In the lab, AgTcO4 (I41/a) shows a volume of 13.84 Å³/atom (100 K, diffraction). At the DFT-PBEsol level, scheelite-type AgTcO4 (I41/a) shows an average volume per atom of 13.1 Å^3/atom.
According to DFT-PBE, YbSi (ytterbium silicide) (Cmcm) (biaxially strained by +3% in the (100) plane) has an average volume per atom of 24.2 Å^3/atom.